Simulation summary

formula & symmetry & case & experiment & method & theoretical bandgap [eV] \\
\hline
RbBaSb & P4/nmm & - & - & WC & 0.9 \\
In$_{4}$BPAs$_{4}$ & Imm2 & - & - & LDA & 0.0 \\
VPtGe & P2$_{1}$/m & ε$_{biax}$ = +3% in the (100) plane & - & r2SCAN+SOC & 0.0 \\
MgZnO$_{2}$ & P$\bar{4}$m2 & ε$_{biax}$ = -1% in the (001) plane & Mg0.5Zn0.5O (alloy): band gap 4.5 eV (film) & PBEsol & 1.6 \\
MgCaScIn & F$\bar{4}$3m & - & - & PBEsol & 0.0 \\
Mg$_{4}$ScAg & P4/mmm & - & - & SCAN & 0.0 \\
Ag$_{2}$AlGaS$_{4}$ & I$\bar{4}$ & - & - & HSE06 & 2.7 \\
eta-AuSn4 & Ccce & - & - & HSE03+SOC & 0.0 \\
TiW & Cmmm & - & - & PBEsol+DMFT & 0.0 \\
ScInY$_{2}$N$_{4}$ & C2/m & - & - & HSE06 & 2.0 \\
L21 Au2CeIn & - & - & - & r2SCAN & 0.0 \\
Mg$_{3}$CuS$_{3}$Se & Cm & in the unit cell of Mg$_{3}$CdS$_{3}$Se & - & HSE06 & 0.0 \\
Cu$_{2}$HgSiSTe$_{2}$Se & Cm & - & - & r2SCAN & 0.3 \\
spinel CdGa2O4 & Fd-3m & - & band gap 3.5 eV (powder, diffuse reflectance) & DSH & 4.5 \\
Ca2TeI2 & R-3m & on the lattice of Sr2TeI2 & - & HSE06 & 3.6 \\
CuHgInTe$_{2}$S & P1 & - & - & HSEsol & 0.3 \\